Simulation summary

Calculations on AlH2Li (Cmcm, No. 63) with DFT-HSE06 yield an atomic volume of 13 Å³/atom. With DFT-r2SCAN, we obtain for Br5ClCs2Ru (I4mm, No. 107) an atomic volume of 34 Å³/atom. With HISS+SOC, we obtain for Ca2HN (P-3m1, No. 164) an atomic volume of 16 Å³/atom. In experiments on Ca2HN (Fd-3m), the volume is 16.28 Å³/atom (293 K, diffraction). With HSE03, we obtain for CoTa2 (I4/mcm, No. 140) an atomic volume of 15 Å³/atom. Measurements on it find a volume of 15.49 Å³/atom (diffraction).